First-principles data

BEEF-vdW run on orthorhombic CoGa2O6 (Pnnm), antiferromagnetic order between adjacent (001) planes finished: calculated band gap = 0.0 eV
DFT (r2SCAN) run on tetragonal ZrRuCoGe (P42/mmc) finished: total magnetic moment per atom = 0.3 μB/atom
DFT-PBEsol run on tetragonal Au5Zn3 (P4/mmm), at 10 GPa finished: V/N = 15 Å^3/atom
PBEsol+DMFT run on orthorhombic Pt2FeCo (Imm2) finished: maximum PM-phase persistent d-shell moment = 2.632 μB, largest unscreened (instantaneous) d-shell local moment = 2.838 μB
hybrid DFT (HSE06) run on orthorhombic TiAl2 (Cmmm) finished: V/N = 16 Å^3/atom [experiment: volume = 16.09 Å³/atom (diffraction)]
HSE12s run on wurtzite indium antimonide (P63mc), uniaxial strain ∥ [0001]: +1.2% finished: calculated E_g^dir = 0.313 eV, E(ε) − E(0) = 1.263 meV per atom, σ (uniaxial, tension positive) = 1.054 GPa [experiment: unstrained InSb (sphalerite, F-43m): band gap = 0.18 eV (at Γ)]
DFT (r2SCAN) run on Sr2TiBiSe6 (R-3) finished: electronic density of states near the Fermi level (within about 0.2 eV) = 0.625 states/eV per atom
SCAN run on Hg6TeS3Se2, nanosheet, biaxially strained in plane by +1.6% (remark: doubtful) finished: IP = 5.5 eV
BLYP run on rhombohedral CsOsBr6 (R-3m), at 1 GPa finished: maximum site-projected spin moment = 1.840 μB
HSE12 run on trigonal HfSnTe4 (P-3m1), at 4 GPa finished: calculated band gap = 0.0 eV
DFT-PBEsol run on MnNiSi (P63/mmc), at 1.5 GPa finished: relative volume variation = -0.758 %
hybrid DFT (HSE06) run on monoclinic Pt2GaS3 (Cm), using the Ni2GaS3 cell parameters finished: calculated band gap = 0.0 eV
hybrid DFT (HSE06) run on hexagonal YRu2Hg3 (P6/mmm), using the YRu2Zn3 cell parameters finished: electronic density of states near the Fermi level (within about 0.2 eV) = 0.395 states/eV per atom, spin polarization near E_F = -10.39 %, G_Hill = 82.52 GPa, isotropic Young's modulus in the Voigt–Reuss–Hill (VRH) scheme = 227.6 GPa, second-order elastic constant C11 = 379.4 GPa, second-order elastic constant C12 = 286.7 GPa
DFT (r2SCAN) run on 4H-germanium carbide, uniaxial strain ∥ [0001]: -1.5% finished: harmonic average of the effective mass of holes over crystal directions = 0.397 m_0, E(ε) − E(0) = 3.971 meV per atom, σ (uniaxial, tension positive) = -7.192 GPa
rev-vdW-DF2 run on monoclinic C3ClN (P21/m) finished: V/N = 17 Å^3/atom
WC run on cubic BaNi4InO7 (F-43m), tetrahedral spin order finished: maximum site-projected spin moment = 1.226 μB, total energy relative to the ferromagnetically initialised calculation = 76.41 meV per Ni atom
DFT (r2SCAN) run on rhombohedral Ba2SrLu4O9 (R32), at 15 GPa finished: relative volume variation = -9.699 %
r²SCAN+D3(BJ) run on monoclinic NbPt2S4Te2 (C2/m), using the VPt2S4Te2 cell parameters finished: mean distance to the closest neighbouring atom = 2.469 angstrom, average of the 2 shortest interatomic distances from the Nb site = 2.463 angstrom
PBEsol+DMFT run on monoclinic Pd4CuAg (C2/m) finished: calculated band gap = 0.0 eV
SCAN0 run on rhombohedral Mg4Ge3Se5Te2 (R3m), biaxial ε_∥ = -3%, (0001) plane finished: calculated band gap = 1.4 eV
SOGGA11 run on monoclinic MnPdO4 (P21/c) (remark: doubtful: the gap is so narrow that the bands may be crossed or inverted) finished: calculated band gap = 0.1 eV
DFT (LDA) run on tetragonal ZrRhAl5 (P4/mmm) finished: V/N = 16 Å^3/atom
DFT (LDA) run on hexagonal Ta2CoAl3 (P63/mmc) (remark: doubtful: it includes the strain energy of another functional's geometry) finished: ΔE_f = -0.4 eV per atom
PET-OMAD-S (machine-learned potential) run on orthorhombic ordered Sn0.125Ge0.75Si0.125 (Amm2) finished: V/N = 24 Å^3/atom
DFT-PBEsol run on orthorhombic AgSbF4 (Pmn21) finished: cell length a = 3.657 angstrom, unit-cell edge length b = 6.065 angstrom, unit-cell edge length c = 7.429 angstrom, crystal density = 6.159 g cm⁻³, mean distance to the closest neighbouring atom = 2.206 angstrom
DFT-PBEsol run on CaFe2C2 (I4/mmm), at 6 GPa finished: V/N = 11 Å^3/atom
SCAN+rVV10 run on HfPt3Se5Te3 (P3m1) (remark: doubtful: it includes the strain energy of another functional's geometry) finished: ΔE_f = -0.6 eV per atom
hybrid DFT (HSE06) run on monoclinic CsVCl6 (C2/m) finished: V/N = 34 Å^3/atom
MS-B86bl run on hexagonal Ge2Si (P-62m) finished: electronic density of states near the Fermi level (within about 0.2 eV) = 0.431 states/eV per atom
vdW-DF-cx run on orthorhombic Ag2CuInS4 (Ama2) (remark: doubtful: it includes the strain energy of another functional's geometry) finished: energy difference ΔE with respect to the I-4 ordered configuration = 9.992 meV per atom
DFT (LDA) run on Cu4TeSeS6 (P1) finished: harmonic average of the effective mass of holes over crystal directions = 2.599 m_0
rVV10 run on trigonal Hf4ZrSSe9 (P3m1) finished: V/N = 26 Å^3/atom